First-principles data

Calculations on a Na-on-Ba substitution in tetragonal BaMoO4 (1 out of 4) with PBEsol yield a computed widest gap in the density of states around EF of 3.942 eV and a computed HOMO-LUMO gap of 0.000 eV. In experiments on BaMoO4 (I41/a), the optical gap is 4.43 eV (at an unstated temperature, by optical absorption, on a single crystal).

With r2SCAN, we obtain for Ga substituting for Si (next to 3 Ge, 3 Mo, 2 Si and 2 Ta) in TaMo3Ge4Si4 [Pm] (1 in 8) an average DOS within approximately ±0.4 eV of the Fermi level of 0.285 states/eV per atom.

Calculations on the (001) surface of celestine (SrSO4) [Pnma] (film thickness 6.9 Å) with r2SCAN yield a valence band maximum below the vacuum level of 7.48 eV.

Calculations on the neutral Al vacancy (next to 10 Al) in triclinic Al11 Ru1 Y1 [P-1] (26-atom simulation cell) with HISS yield an average DOS within approximately ±0.4 eV of the Fermi level of 0.292 states/eV per atom.

With TM, we obtain for the (010) surface of monoclinic Cd3 Cs1 Li1 O4 [Cm] (film thickness 5.6 Å) a computed band-gap energy of 1.03 eV.

With DD-RSH-CAM, we obtain for a Be-on-Mg substitution (2-fold site) in monoclinic B7 Mg1 [C2/m] (1 out of 8) a computed widest gap in the density of states around EF of 1.945 eV and a computed HOMO-LUMO gap of 1.945 eV. Experimentally, undoped B7 Mg1 (Imma) has a band gap of 1.9 eV (single crystal, UV-vis spectroscopy).

Calculations on a neutral Cu interstitial in monoclinic Ag1 Al5 Co2 Cu2 [Cm] (30-atom simulation cell) with r2SCAN+SOC (remark: doubtful: the average over energy may be far from the value at the Fermi level itself, and can even change the other way) yield an average DOS within approximately ±0.4 eV of the Fermi level of 0.363 states/eV per atom.

Calculations on the (10-11) surface of Sr2CN2F2 [P-3m1] (9.6 Å film) with HISS yield a computed band-gap energy of 4.93 eV.

Calculations on a Ru-on-Sc substitution in AlB2-type ScB2 (1 out of 8) with r2SCAN yield an average DOS within approximately ±0.4 eV of the Fermi level of 0.195 states/eV per atom.

With r2SCAN, we obtain for Bi substituting for In in In2Si2O7 [C2/m] (1 in 6) a substitution energy E_sub of 1.45 eV.

With r2SCAN, we obtain for a Si-on-Al substitution in hexagonal Al1 Pd2 Y1 [P63/mmc] (1 out of 8) a lattice parameter a of 4.337 Å, a length of lattice vector c of 9.149 Å, a ⟨d⟩ from the doped site to its 6 NNs of 2.568 Å and a change in average atomic volume of -0.463 %.

Calculations on a neutral Mo vacancy in Ti5Mo [P-1] (36-atom cell, Mo-rich) with rev-vdW-DF2 (remark: doubtful: it includes the strain energy of another functional's geometry) yield a defect formation enthalpy ΔHf of 2.44 eV.

Calculations on neutral antisite Co on the Pd sublattice in monoclinic Co1 Ni2 Pd1 [Cm] (36-atom simulation cell) with r2SCAN yield an average DOS within approximately ±0.4 eV of the Fermi level of 1.038 states/eV per atom, an electron spin polarization in an energy window around EF of -69.40 % and a largest atomic spin magnetic moment of 2.137 μ_B.

With HSE06, we obtain for Mn substituting for Rh in CaAgRhH6 [F-43m] (1 in 4) a computed HOMO-LUMO gap of 2.543 eV, a M_tot per cell of 2 μ_B and a largest atomic spin magnetic moment of 2.104 μ_B.

With r2SCAN, we obtain for Mn10Ge3Si3 [P-62m] a lattice parameter a of 7.064 Å and a length of lattice vector c of 4.911 Å.

With r2SCAN, we obtain for a Ba-on-La substitution in tetragonal Ag1 La2 Rh4 Sb3 [P-4m2] (1 out of 8) an average DOS within approximately ±0.4 eV of the Fermi level of 0.596 states/eV per atom.